{"formula": "monoclinic Pd₃Zn₈", "sg": "C2/m", "xc": "WC", "near-Fermi-level density of states (DOS, window half-width ≈ 0.4 eV) [states/eV per atom]": 0.255}
{"formula": "tetragonal Ca₄Mg₄Si₃Ge", "sg": "I4mm", "xc": "r2SCAN0", "calculated band gap [eV]": 1.25}
{"formula": "Cs3FeO4", "sg": "I4/mmm", "xc": "vdW-DF-C09", "maximum atom-resolved spin moment [μ_B]": 2.914}
{"formula": "orthorhombic AgLiIn₂Te₄", "sg": "Aem2", "xc": "PET-OMat-S+D3(BJ) (machine-learned potential)", "volume per atom [Å³/atom]": 32.8}
{"formula": "hexagonal diamond elemental silicon", "xc": "HSEsol", "calculated band gap [eV]": 0.91, "expt.": "band gap 1.2 eV (4-layer polytype, optical transmission)"}
{"formula": "monoclinic RuBi₂", "sg": "C2/m", "xc": "PBEsol", "remark": "without LO-TO splitting", "maximum zone-center phonon frequency (no LO-TO splitting) [cm^-1]": 202}
{"formula": "rhombohedral Pt₂NiAl₃", "sg": "R3m", "xc": "r2SCAN+rVV10", "volume per atom [Å³/atom]": 16.3}
{"formula": "CaC2-III", "sg": "C2/m", "xc": "PBEsol", "formation enthalpy [eV/atom]": 0.06, "expt.": "CaC2 (C11, I4/mmm): formation enthalpy -59.8 kJ/mol, or -0.207 eV/atom (298 K)"}
{"formula": "TiS", "sg": "P-6m2", "case": "+0.8% biaxial strain in the (11-20) plane", "xc": "GFN1-xTB (tight binding)", "volume per atom [Å³/atom]": 15.9, "expt.": "unstrained TiS (R-3m): volume 14.86 Å³/atom (diffraction)"}
{"formula": "rhombohedral RuFeO₃", "sg": "R3c", "xc": "GAM", "remark": "doubtful: the cell isn't fully relaxed", "volume per atom [Å³/atom]": 10.9}
{"formula": "cubic MnCo₇", "sg": "Fm3̄m", "case": "at 6 GPa", "xc": "r2SCAN", "calculated band gap [eV]": 0.00}
{"formula": "tetragonal GdZnAsO", "sg": "P4/nmm", "xc": "LDA+U+SOC", "maximum atom-resolved spin moment [μ_B]": 6.815, "maximum on-site orbital magnetic moment (absolute value) [μ_B]": 0.015}
{"formula": "orthorhombic Nb₃Ru₅Ni₄", "sg": "Pmmm", "case": "(100) biaxial strain, ε = -2%", "xc": "WC", "calculated band gap [eV]": 0.00}
{"formula": "trigonal Mn₆C", "sg": "P3̄1m", "xc": "PBEsol", "remark": "without LO-TO splitting", "maximum zone-center phonon frequency (no LO-TO splitting) [cm^-1]": 762}
{"formula": "monoclinic AgZrPO₅", "sg": "C2/c", "xc": "HSE06+BSE", "E_B of the lowest-lying direct exciton [eV]": 0.854, "energy of the lowest optically active exciton [eV]": 3.851, "n(589 nm) with excitonic effects": 1.923}
{"formula": "tetragonal ScPb₂TaO₆", "sg": "P4/mmm", "case": "at 4 GPa", "xc": "r2SCAN", "relative volume change [%]": -2.162}
{"formula": "rhombohedral PdIn₂SnO₆", "sg": "R3", "xc": "SevenNet-l3i5 (machine-learned potential)", "volume per atom [Å³/atom]": 13.1}
{"formula": "MnPd2Au", "sg": "Fm-3m", "xc": "PBEsol+DMFT", "largest long-lived d-shell local moment in the paramagnetic state [μ_B]": 4.168, "largest equal-time local magnetic moment of any d shell [μ_B]": 4.237}
{"formula": "orthorhombic nickel monogermanide", "case": "strained +2.4% in shear between [100] and [001]", "xc": "PBEsol", "near-Fermi-level density of states (DOS, window half-width ≈ 0.2 eV) [states/eV per atom]": 0.301, "strain-induced change in total energy [meV/atom]": 2.727, "τ_shear [GPa]": 2.761}
{"formula": "monoclinic Ga₂AlP₃", "sg": "Cm", "xc": "GFN1-xTB (tight binding)", "volume per atom [Å³/atom]": 22.1}
{"formula": "tetragonal BaPbTa₂Se₆", "sg": "P4/mmm", "xc": "PBEsol", "remark": "without LO-TO splitting", "maximum zone-center phonon frequency (no LO-TO splitting) [cm^-1]": 271}
{"formula": "trigonal Sr₃MgFe₂O₉", "sg": "P3̄m1", "case": "(0001) biaxial strain, ε = -3%", "xc": "LAK", "calculated band gap [eV]": 0.64}
{"formula": "Rb2AgF5", "sg": "P4/mmm", "case": "-1% uniaxial strain along [100]", "xc": "r2SCAN", "volume per atom [Å³/atom]": 19.4}
{"formula": "trigonal CdMg₂ZnS₄", "sg": "P3m1", "case": "P3m1 chemical order, 30% hetero-pairs", "xc": "PBEsol", "configurational energy relative to the ordered P3m1 structure containing 20% unlike pairs [meV/atom]": 0.148}